| compound | symmetry | case | expt. | method | result |
|---|---|---|---|---|---|
| CSe2 | Pnma | - | - | HSE06+D3 | mean atomic volume 33 Å3/atom |
| ZrTaFe₃Co | R3m | - | - | PET-OMat-S (machine-learned potential) | ΔEf -0.2 eV/atom |
| C₁₀H₄N₂S₂ | P-1 | biaxial ε∥ = -0.5%, (010) plane | - | DD-r2SCANH | calculated direct gap Eg,dir 4.039 eV |
| CoWF6 | R-3 | on the lattice of CoCrF6 | - | DFT-r2SCAN | net magnetization 0.1 μB per atom |
| delafossite AgInO₂ | - | biaxial ε∥ = -3%, (11-20) plane | unstrained AgInO2 (R-3m): volume = 14.63 Å³/atom (diffraction) | DFT-PBEsol | mean atomic volume 14 Å3/atom |
| cubic perovskite RbPbCl3 | Pm-3m | - | - | SG4 | ΔEf -1.4 eV/atom |
| bixbyite Y₂O₃ | - | - | - | DFT-r2SCAN | harmonic average of the effective mass of holes over crystal directions 2.670 m₀ |
| Fe₂Ga₂Se₅ | P-3m1 | lattice parameters set to Fe₂Ga₂S₅ values | - | DFT-HSE06 | max. atomic spin moment ms 3.536 Bohr magnetons |